{"formula": "Cs₂TlYBr₆", "sg": "No. 225", "case": "(111) facet", "xc": "r2SCAN+rVV10", "specific surface energy [J m-2]": 0.15}
{"formula": "SrPdSb", "sg": "No. 62", "xc": "PBEsol", "bulk modulus B0 [GPa]": 71}
{"formula": "Cr₂F₅", "sg": "No. 15", "case": "transition: Néel", "xc": "HSE06 fit to orders", "Curie-Weiss temperature from HSE06 energy mapping [K]": -38, "experiment": "Curie-Weiss temperature = -95 K (from the magnetic susceptibility)"}
{"formula": "LiCl", "sg": "No. 186", "xc": "r²SCAN", "mean atomic volume [Å3/atom]": 20.4, "experiment": "LiCl (Fm-3m): volume = 17.00 Å³/atom (diffraction)"}
{"formula": "ZnBe₃Se₄", "sg": "No. 215", "xc": "the RPA on formation and cohesion (on r2SCAN's orbitals)", "RPA formation energy [eV per atom]": -0.97, "RPA cohesive energy [eV per atom]": 3.50}
{"formula": "GdZnAlGe₂", "sg": "No. 156", "xc": "r²SCAN", "E_f [eV per atom]": -0.51}
{"formula": "LaFeC₂", "sg": "No. 38", "xc": "r²SCAN", "shear modulus μ [GPa]": 82, "Young's modulus [GPa]": 203}
{"formula": "SnS₂", "sg": "No. 227", "xc": "HSE06", "E_f [eV per atom]": -0.42, "experiment": "SnS2 (P-3m1): formation enthalpy = -154 kJ/mol (298 K)"}
{"formula": "LiLa4CuO8", "sg": "Cmmm", "case": "(131) surface, another cut", "xc": "r²SCAN", "specific surface energy [J m-2]": 1.15}
{"formula": "LiNiSnO₄", "sg": "No. 74", "xc": "the RPA on the spins' coupling (on r2SCAN+U's orbitals)", "RPA ferromagnetic stabilization energy [meV per magnetic atom]": -11}
{"formula": "LiTl₂GaF₆", "sg": "No. 225", "xc": "r²SCAN", "net magnetization [Bohr magnetons per atom]": 0.00}
{"formula": "InAsS₄", "sg": "No. 82", "xc": "r²SCAN", "net magnetization [Bohr magnetons per atom]": 0.00}
{"formula": "Mo₃Zn₂N", "sg": "No. 213", "xc": "r2SCANh", "mean atomic volume [Å3/atom]": 12.8}
{"formula": "thortveitite-type Mn₂P₂O₇", "sg": "No. 12", "xc": "r2SCAN+U", "mean atomic volume [Å3/atom]": 11.5, "experiment": "volume = 11.45 Å³/atom (diffraction)"}
{"formula": "K₂WCl₆", "sg": "No. 139", "case": "along: 0 0 1", "xc": "r²SCAN", "ideal tensile strength [GPa]": 4.48, "critical strain at the ideal tensile strength [%]": 84}
{"formula": "Ge2Te3", "sg": "P-31m", "xc": "r²SCAN", "density [g/cm3]": 5.69, "energy above the lowest-energy combination of other phases [meV atom⁻¹]": 25, "E_coh [eV per atom]": 2.95, "D(EF) [per eV per atom]": 0.42}
{"formula": "Mn₂GaO₂(BO₃)", "sg": "No. 55", "xc": "r2SCAN+U", "mean atomic volume [Å3/atom]": 10.2}
{"formula": "MnRu₃Si₈", "sg": "No. 123", "xc": "r²SCAN", "maximum local magnetic moment [μ_B]": 0.82, "net magnetization [T]": 0.03, "abs((N_↑ − N_↓)/(N_↑ + N_↓)) at EF [%]": 19, "E(lowest non-FM order) − E(FM) [meV per magnetic atom]": 37}
{"formula": "Mn₂Fe₅Al", "sg": "No. 139", "xc": "PBEsol+DMFT at 600 K with a fixed double counting", "magnetic-ion share of the DMFT DOS at the gap edge where that share is smaller (0 if gapless or if a wide band sets the gap) [%]": 0.00}
{"formula": "CuS₂", "sg": "No. 58", "xc": "r2SCAN+rVV10", "shear modulus μ [GPa]": 38, "Young's modulus [GPa]": 99}
{"formula": "ScPdSn", "sg": "P-62c", "xc": "r²SCAN", "E_f [eV per atom]": -0.88}
{"formula": "GaTi₃N₂", "sg": "No. 194", "xc": "r²SCAN", "mean atomic volume [Å3/atom]": 11.8}
{"formula": "MgNi2Si2", "sg": "Cmcm", "case": "(001) surface, no spin", "xc": "r²SCAN", "specific surface energy [J m-2]": 1.09}
{"formula": "ScHfSi2", "sg": "P21/m", "xc": "r²SCAN", "bulk modulus B0 [GPa]": 132}